Calculated properties

| compound | symmetry | system | theory | result | measured |
|---|---|---|---|---|---|
| tetragonal C2ZnN2 | I-42d, No. 122 | at 8 GPa | sX-LDA | calculated min. direct gap 6.528 eV | - |
| hexagonal PtSSe | P6_3mc, No. 186 | - | HSE06@PBE | calculated min. direct gap 1.464 eV | - |
| tetragonal LuNbO4 (lutetium orthoniobate) | I4_1/a, No. 88 | using the LuBiO4 cell parameters | DSH+SOC | calculated min. direct gap 6.751 eV | - |
| monoclinic AuCl3 (auric chloride) | P2_1/c, No. 14 | ε_[100] = -1%, uniaxial | GW (G0W0@r2SCAN) | calculated min. direct gap 3.674 eV | - |
| tetragonal GeS2 (germanium disulphide) | P4_2/nmc, No. 137 | at 4 GPa | DFT (r2SCAN) | calculated min. direct gap 1.888 eV | - |
| tetragonal tin mercury zinc telluride (SnHg2ZnTe4) | P-4m2, No. 115 | - | hybrid DFT (HSE06) | calculated min. direct gap 0.926 eV | - |
| Cs3ClBr2 | P-3m1 | - | DFT (r2SCAN) | calculated min. direct gap 4.997 eV | - |
| tetragonal magnesium cadmium zinc selenide (Mg2CdZn2Se5) | I-4m2, No. 119 | ε_[100] = +1.2%, uniaxial | TASK | calculated min. direct gap 3.167 eV | - |
| cubic Na3TeF | Pm-3m, No. 221 | ε_biax = +1.5% in the (001) plane, all other strains zero | hybrid DFT (HSE06) | calculated min. direct gap 3.194 eV; harmonic mean of the directional hole effective masses 0.769 m₀; E_strained − E_unstrained 2.052 meV atom⁻¹; average in-plane stress (tensile positive) 1.069 GPa | - |
| Cs2CdPb | Cmcm | - | hybrid DFT (HSE06) | calculated min. direct gap 0.610 eV | - |
| Sr4Te3S | Pm-3m | +2% uniaxial strain along [001] | GW (G0W0@PBE) | calculated min. direct gap 2.882 eV | - |
| monoclinic RuO4 (ruthenium tetraoxide) | C2/c, No. 15 | at 6 GPa | B1WC | calculated min. direct gap 3.356 eV | - |
| MgCd3Se3Te | P3m1 | on the lattice of MgZn3Se3Te | DFT (LDA) | calculated min. direct gap 0.267 eV | - |
| trigonal sodium barium lanthanum bromide (NaBaLaBr6) | P3, No. 143 | ε_biax = +1% in the (0001) plane, all other strains zero | DFT (r2SCAN) | calculated min. direct gap 3.550 eV | - |
| tetragonal BeTe (beryllium telluride) | P4_2/mnm, No. 136 | - | hybrid DFT (HSE06) | calculated min. direct gap 2.954 eV | BeTe (F-43m): smallest direct gap = 4.2 eV |
| cubic tin phosphide (Sn3P4) | P-43m, No. 215 | ε_biax = +1.6% in the (111) plane, all other strains zero | DD-RSH-CAM | calculated min. direct gap 1.280 eV; optical transition energy (median) 4.037 eV | - |
| monoclinic MgZnSSe | Pm, No. 6 | ε_biax = +1.6% in the (001) plane, all other strains zero | DD-r2SCANH | calculated min. direct gap 3.647 eV | - |
| orthorhombic ordered Ba0.25Sr0.75O2 | Fmmm, No. 69 | - | vdW-DF3-opt1 | calculated min. direct gap 2.083 eV | - |
| monoclinic Sn4Se3SC4N4F4 | Pm, No. 6 | under biaxial strain of -1.5% in the (001) plane | hybrid DFT (HSE06) | calculated min. direct gap 3.638 eV | - |
| cubic silver cadmium fluoride (AgCdF3) | Pm-3m, No. 221 | - | RS-DDH | calculated min. direct gap 6.004 eV | - |
| tetragonal PtS (platinous sulfide) | P4_2/m, No. 84 | under biaxial strain of +2% in the (100) plane | hybrid DFT (HSE06) | calculated min. direct gap 1.114 eV; E_strained − E_unstrained 10.21 meV atom⁻¹; average in-plane stress (tensile positive) 4.607 GPa | unstrained PtS (P42/mmc): band gap = 1.4 eV (powder, diffuse reflectance) |
| A-lanthanum sesquioxide | - | - | GW (G0W0@HSE06) | calculated min. direct gap 5.857 eV | La2O3 (C-form, Ia-3): optical gap = 5.6 eV (film, onset of strong absorption, UV absorption edge) |
| La3YSc2O9 | P3m1 | - | DFT-PBEsol | calculated min. direct gap 3.375 eV | - |
| triclinic lanthanum scandium gallium oxide (La4ScGa3O12) | P-1, No. 2 | using the La4AlGa3O12 cell parameters | hybrid DFT (HSE06) | calculated min. direct gap 6.346 eV; shear modulus (VRH average) 98.14 GPa; VRH-averaged elastic modulus E 256.3 GPa; polycrystalline Poisson's ratio ν (Hill average) 0.306; polycrystalline longitudinal sound velocity 6.975 km/s; S-wave velocity of the polycrystalline material 3.687 km/s | - |